Computed values

chalcopyrite AgAlSe2 in I-42d, Ta substituting for Al, 1 in 8 by GAM => calculated maximum gap around the Fermi energy 1.265 eV, calculated E_gap (HOMO-LUMO) 0.000 eV; vs experimental value: undoped AgAlSe2 (I-42d): band gap 2.5 eV
InAl3PAs3 in Pm, No. 6, substitutional Si on the P site (site 2 of 2), site fraction 1/4 by MVS => calculated maximum gap around the Fermi energy 1.753 eV, calculated E_gap (HOMO-LUMO) 0.000 eV
Ge2Si in Cm, Sb substituting for Ge (next to 2 Ge and 2 Si), 1 in 24 by SCAN => calculated maximum gap around the Fermi energy 0.299 eV, calculated E_gap (HOMO-LUMO) 0.000 eV
ZrGeO4 in C2/c, No. 15 by PBE0 => calculated maximum gap around the Fermi energy 6.527 eV, calculated E_gap (HOMO-LUMO) 6.527 eV
BeZnTe2 in Cm, No. 8, neutral Te-site vacancy (site 1 of 4), 32 atoms/cell by DD-RSH-CAM => calculated maximum gap around the Fermi energy 2.502 eV, calculated E_gap (HOMO-LUMO) 2.502 eV
CdZnSeTe in I212121, No. 24, neutral Te-site vacancy (site 2 of 2), 32 atoms/cell by DD-r2SCANH => calculated maximum gap around the Fermi energy 1.880 eV, calculated E_gap (HOMO-LUMO) 1.880 eV
scheelite-type SrMoO4 in I41/a, No. 88, substitutional Cd on the Sr site, site fraction 1/4 by GW (G0W0 from HSE06) => calculated maximum gap around the Fermi energy 5.626 eV, calculated E_gap (HOMO-LUMO) 5.626 eV
Sr3GeO5 in I4/mcm, Sn substituting for Ge, 1 in 4 by DD-PBE0 => calculated maximum gap around the Fermi energy 4.733 eV, calculated E_gap (HOMO-LUMO) 4.733 eV
AgBS2 in R3c by MN15-L => calculated maximum gap around the Fermi energy 2.431 eV, calculated E_gap (HOMO-LUMO) 2.431 eV
BaW2O6 in C2/m, No. 12, substitutional Mn on the W site, site fraction 1/8 by HSEsol => calculated maximum gap around the Fermi energy 1.889 eV, calculated E_gap (HOMO-LUMO) 1.889 eV, total magnetic moment per cell 5 Bohr magnetons, maximum spin magnetic moment on a single atom 4.516 Bohr magnetons
chalcopyrite CdSiAs2, substitutional W on the Cd site, site fraction 1/8 by WC => calculated maximum gap around the Fermi energy 0.452 eV, calculated E_gap (HOMO-LUMO) 0.064 eV; vs experimental value: undoped CdSiAs2 (chalcopyrite, I-42d): band gap 1.55 eV
BaSrGeSe4 in P21/m, As substituting for Se (site 2 of 3), 1 in 16 by HSEsol => calculated maximum gap around the Fermi energy 1.337 eV, calculated E_gap (HOMO-LUMO) 0.694 eV, total magnetic moment per cell 1 Bohr magnetons, maximum spin magnetic moment on a single atom 0.380 Bohr magnetons
CsCrSe2 in R-3m, No. 166, neutral Cs-site vacancy, 52 atoms/cell by HSE06 => calculated maximum gap around the Fermi energy 1.502 eV, total magnetic moment per cell 38 Bohr magnetons, maximum spin magnetic moment on a single atom 3.281 Bohr magnetons
Ge2N2O in Cmc21, Re substituting for Ge, 25% Re by HSE06 => calculated maximum gap around the Fermi energy 1.586 eV, calculated E_gap (HOMO-LUMO) 1.586 eV, total magnetic moment per cell 1 Bohr magnetons
BaTlO6I in P312, No. 149 by HSE06 => calculated maximum gap around the Fermi energy 3.378 eV, calculated E_gap (HOMO-LUMO) 3.378 eV
EuBrI in Pnma, No. 62, neutral I-site vacancy, 24 atoms/cell by HSE06 => calculated maximum gap around the Fermi energy 1.938 eV, calculated E_gap (HOMO-LUMO) 0.519 eV, total magnetic moment per cell 57 Bohr magnetons, maximum spin magnetic moment on a single atom 6.765 Bohr magnetons